DFT results

Formula	Symmetry	Theory	Volume per atom [Å³/atom]	experimental value
copper oxide (CuO)	P4<sub>2</sub>/mmc	vdW-DF-cx	10.9	CuO (C2/c): volume 10.13 Å³/atom (diffraction)